{"formula": "Ba₃P₆O₆N₈", "sg": "P-3, trigonal", "case": "carbon-on-oxygen substitution (CO)", "xc": "HSE06 hybrid DFT", "remark": "further charges may be stable", "donor level (1+/0) above Ev [eV]": 1.52, "donor level (1+/0) below Ec [eV]": 4.50, "acceptor level (0/1−) above Ev [eV]": 2.74, "acceptor level (0/1−) below Ec [eV]": 3.29, "double acceptor level (1−/2−) above Ev [eV]": 3.56, "double acceptor level (1−/2−) below Ec [eV]": 2.46}
{"formula": "C₁₂H₁₆CaK₂N₁₂O₁₆", "sg": "C2/m, monoclinic", "case": "lanthanum-on-calcium substitution (LaCa)", "xc": "r²SCAN+rVV10 with HSE06 band edges", "remark": "further charges may be stable", "ZPL energy for hole capture by the 0 charge state [eV]": 4.61, "reorganisation energy λ for hole capture by a centre of charge 0 [eV]": 1.80, "avg. phonon energy (h⁺ capture at q = 0) [meV]": 119, "ΔEb (classical, nonradiative hole capture, q = 0) [eV]": 1.11, "emission maximum assuming radiative hole capture by a center of charge 0 [eV]": 2.82, "luminescence band width at 300 K for capture of a hole by the defect with charge 0 [eV]": 1.10}
{"formula": "In2Se3", "sg": "Imm2", "case": "Se on In's site", "xc": "r²SCAN+rVV10 with HSE06 band edges", "number of unpaired spins in charge state +1": 0.00, "number of unpaired spins in charge state 0": 1, "number of unpaired spins in charge state -1": 0.00}
{"formula": "Mg3ZnO4", "sg": "P4/mmm", "case": "Li on Mg's site, site 2h at 0.5 0.5 0.25, in the growth that favours it most", "xc": "r²SCAN with HSE06 band edges", "remark": "further charges may be stable", "E_form (EF at midgap) [eV]": -0.58}
{"formula": "δ-GaSe", "case": "self-trapped hole polaron", "xc": "r²SCAN+rVV10", "remark": "no self-trapped carrier was found", "self-trapping energy [eV]": 0.00}
{"formula": "Sr₂CaMoO₆", "sg": "P2₁/c, monoclinic", "xc": "r2SCAN meta-GGA", "V/N [Å^3/atom]": 13.8, "experiment": "volume = 13.79 Å³/atom (diffraction)"}
{"formula": "CaCuRhSi₂", "sg": "I4/mmm, tetragonal", "case": "random-alloy phase", "xc": "r2SCAN meta-GGA", "alloy formation energy relative to the end members [meV/atom]": 35.2, "alloy interaction parameter [eV per shared site]": 0.352, "crystal density [g/cm3]": 5.33, "relative volume deviation from Vegard's law [%]": 0.3}
{"formula": "MgCuP", "sg": "Pnma", "case": "Pm on Cu's site", "xc": "r²SCAN with HSE06 band edges", "remark": "further charges may be stable; 4f levels left out", "double donor level (2+/1+) above Ev [eV]": 0.30, "double donor level (2+/1+) below Ec [eV]": 0.20, "donor level (1+/0) above Ev [eV]": 0.49, "donor level (1+/0) below Ec [eV]": 0.00}
{"formula": "HfAs₂O₇", "sg": "P2₁/c, monoclinic", "case": "chlorine-on-oxygen substitution (ClO), Wyck. 4e, frac. coords 0.4 0.22 0.91, defect's lowest-energy growth limit", "xc": "r²SCAN with HSE06 band edges", "E_form (EF at midgap) [eV]": 1.75}
{"formula": "Ga₂Te₃", "sg": "Cc, monoclinic", "case": "tin-on-gallium substitution (SnGa), site 4a: 0.03 0.25 0.5", "xc": "r²SCAN+rVV10 with HSE06 band edges", "number of unpaired spins in charge state +1": 0.00, "number of unpaired spins in charge state 0": 1, "number of unpaired spins in charge state -1": 0.00}
{"formula": "Ni₃Bi₂", "sg": "P-3m1, trigonal", "xc": "r²SCAN+rVV10", "layer thickness between outermost atomic planes [Å]": 3.67, "lattice strain on going from bulk to free-standing monolayer [%]": 1.3, "d_interlayer (bulk) [Å]": 6.84, "shortest interatomic distance between layers [Å]": 3.76}
{"formula": "orthorhombic ZnGeN2", "sg": "Pna21", "case": "Ge vacancy, in equilibrium with the phases into which the crystal would decompose", "xc": "r²SCAN with HSE06 band edges", "remark": "further charges may be stable", "ΔEf(q = +4) with the Fermi energy at the VBM [eV]": 3.08, "ΔEf(q = +3) with the Fermi energy at the VBM [eV]": 3.51, "ΔEf(q = +2) with the Fermi energy at the VBM [eV]": 4.08, "ΔEf(q = +1) with the Fermi energy at the VBM [eV]": 5.31, "ΔEf(q = 0) with the Fermi energy at the VBM [eV]": 7.00, "ΔEf(q = -1) with the Fermi energy at the VBM [eV]": 9.56}
{"formula": "Ta5Si", "sg": "Cmmm", "case": "(001) surface, ending in 3 Ta over Ta2Si", "xc": "r2SCAN meta-GGA", "work function [eV]": 4.53}
{"formula": "cubic Y₂O₃", "case": "zirconium–zirconium defect pair (ZrY–ZrY)", "xc": "PBE0", "transition level (2+/0) above Ev [eV]": 5.22, "acceptor level (0/1−) above Ev [eV]": 5.82, "double acceptor level (1−/2−) above Ev [eV]": 5.97}
{"formula": "thortveitite-type Sc₂Ge₂O₇", "case": "native oxygen interstitial (Oᵢ)", "xc": "HSE06 hybrid DFT", "remark": "The perfect crystal gains by a distortion that a defect or a carrier set off in another calculation, so it is probably unstable at 0 K, and these numbers are for the undistorted form", "triple donor level (3+/2+) above Ev [eV]": 0.74, "triple donor level (3+/2+) below Ec [eV]": 5.59, "double donor level (2+/1+) above Ev [eV]": 1.34, "double donor level (2+/1+) below Ec [eV]": 5.00, "donor level (1+/0) above Ev [eV]": 1.71, "donor level (1+/0) below Ec [eV]": 4.62}
{"formula": "Cr₃SeBr₇", "sg": "P3m1, trigonal", "xc": "r²SCAN+U+rVV10", "net magnetization [μB/atom]": 0.82}